First-principles data

According to SevenNet-0 (machine-learned potential), YNiP₂ (I-4m2, no. 119) has a G_VRH of 41.75 GPa, a polycrystalline Young's modulus (Hill) of 111.5 GPa, a C11 of 175.8 GPa, a C12 of 81.19 GPa, a C13 of 90.62 GPa and a C33 of 139.6 GPa.
At the DFT (PBEsol) level, IrAl (P3m1) shows a density of states N(E) averaged over approximately EF ± 0.2 eV of 0.624 states/eV per atom, a direction-averaged Drude plasma frequency of 5.325 eV, a bare in-plane plasma frequency ωp,ab of 5.915 eV, an ωp ∥ c of 3.887 eV, an orientationally averaged ρλ figure of merit of 9.438 10⁻¹⁶ Ω m² and a product of resistivity and electron mean free path in the ab plane of 7.751 10⁻¹⁶ Ω m².
According to r2SCAN meta-GGA, Pt₃TeS₂Se₃ (Cm, no. 8) (remark: doubtful: it includes the strain energy of another functional's geometry) has a ΔEf of -0.43 eV atom⁻¹.
According to DFT (PBEsol), ZrTaFeAl₃ (R3m, no. 160) has a lowest zone-center optical phonon frequency (negative if imaginary) of 95.42 cm^-1.
According to HSE06 hybrid DFT, Hf₂Ta₃VC₆ (P-3m1, no. 164) has a calculated energy band gap of 0.00 eV.
At the DFT-LDA level, CuCdGaS₃ (Cm, no. 8) (remark: without LO-TO splitting) shows a highest Γ-point phonon frequency of 383 cm^-1.
According to HSE06 hybrid DFT, NiAsTe (P3m1, no. 156) has a density of states N(E) averaged over approximately EF ± 0.2 eV of 0.331 states/eV per atom and a Fermi velocity averaged over the Fermi surface of 8.661 10⁵ m/s.
At the GAM level, zirconium germanate (ZrGeO₄) (Cmmm, no. 65) shows a ΔEf of -2.13 eV atom⁻¹.
At the HSE06 hybrid DFT level, MgRh₂NiC (P4/mmm, no. 123) shows a density of states N(E) averaged over approximately EF ± 0.2 eV of 0.082 states/eV per atom.
According to PBEsol+SOC, AgLaSn (P6₃/mmc, no. 194) (lattice parameters set to MgLaSn values) has a density of states N(E) averaged over approximately EF ± 0.2 eV of 0.565 states/eV per atom.
At the HSE06+BSE level, KScSe₂ (R-3m, no. 166) (lattice parameters set to KScS₂ values) shows an exciton binding energy (lowest direct state) of 0.333 eV.
At the DFT-LDA level, LaAuOS (Cmme) (remark: without LO-TO splitting) shows a highest Γ-point phonon frequency of 455 cm^-1.
According to MACE-MPA-0 (machine-learned potential), CoMn₃Ni₄ (P4/mmm, no. 123) (remark: not the ground state) has a lowest zone-center optical phonon frequency (negative if imaginary) of 82.91 cm^-1.
According to DFT (PBEsol), AgTeS (P1, no. 1) has an effective mass of electrons of 0.36 m_e.
According to PET-OMat-S (machine-learned potential), CrB-type niobium monoboride (under biaxial strain of +4.5% in the (010) plane) has an E(ε) − E(0) of 75.13 meV atom⁻¹ and a mean biaxial stress (tension positive) of 21.67 GPa.
According to r2SCAN+SOC, KMgRhH6 (F-43m) has a volume of 10.4 A^3/atom.
At the DFT (PBEsol) level, Tl₂FBr (R-3m, no. 166) shows a lowest zone-center optical phonon frequency (negative if imaginary) of 34.26 cm^-1, a mean high-frequency relative permittivity of 5.620 and a long-wavelength index of refraction (isotropic average) of 2.371.
At the r2SCAN meta-GGA level, SrPdO₃ (C2/m, no. 12) (under biaxial strain of +1% in the (010) plane) shows a lowest zone-center optical phonon frequency (negative if imaginary) of 60.36 cm^-1, a mean high-frequency relative permittivity of 5.489 and a long-wavelength index of refraction (isotropic average) of 2.343.
At the N12-SX level, Sn₂BiNbO₆ (R3, no. 146) shows a calculated Eg (direct) of 3.370 eV.
When unstrained Se (P3221) is measured, the volume is 27.10 Å³/atom (diffraction). According to r2SCAN+D3(BJ), trigonal selenium (P3₁21, no. 152) (+2% [0001] uniaxial strain) has a volume of 26.9 A^3/atom.
According to DD-r2SCANH, Cd₂Ge₂AsP₃ (C2, no. 5) (+2% [100] uniaxial strain) has a calculated Eg (direct) of 1.286 eV.
When CaZnSn (P63mc) at ambient pressure is measured, the volume is 23.86 Å³/atom (diffraction). At the PBEsol+D3(BJ) level, CaZnSn (P6₃mc, no. 186) (external pressure of 0.5 GPa) shows a volume of 21.5 A^3/atom.
According to HSE06 hybrid DFT, CuIn₄AlTe₈ (P-42m, no. 111) has a calculated energy band gap of 1.16 eV.
According to optB86b-vdW, SiSTe (R-3m, no. 166) (under biaxial strain of -0.75% in the (0001) plane) has a volume of 22.3 A^3/atom.
At the r2SCAN+D3(BJ) level, YHBrI (P6₃mc, no. 186) (+2% [0001] uniaxial strain) shows an E(ε) − E(0) of 0.767 meV atom⁻¹ and an applied uniaxial stress (σ > 0 for tension) of 0.472 GPa.
According to B3LYP, InAlAsSb (Pmm2) (remark: without LO-TO splitting) has a highest Γ-point phonon frequency of 335 cm^-1.
At the r2SCAN meta-GGA level, LaRhGa₆ (P4/mmm, no. 123) shows a volume of 18.7 A^3/atom.
According to HSE06 hybrid DFT, ScCo2Sn (Fm-3m) (at 20 GPa) has a lowest zone-center optical phonon frequency (negative if imaginary) of 199.4 cm^-1.
At the r2SCAN meta-GGA level, V₂GeN (P6₃/mmc, no. 194) shows a lowest zone-center optical phonon frequency (negative if imaginary) of 107.0 cm^-1.
According to DFT (PBEsol), Na4Ag2Br3Cl3 (Amm2) has a ΔEf of -1.30 eV atom⁻¹.
At the DFT (PBEsol) level, CsScS₂ (P-3m1, no. 164) shows a K0 of 50 GPa.
At the r2SCAN+SOC level, MgZnZr₂Bi₂ (Imma, no. 74) shows a volume of 23.7 A^3/atom.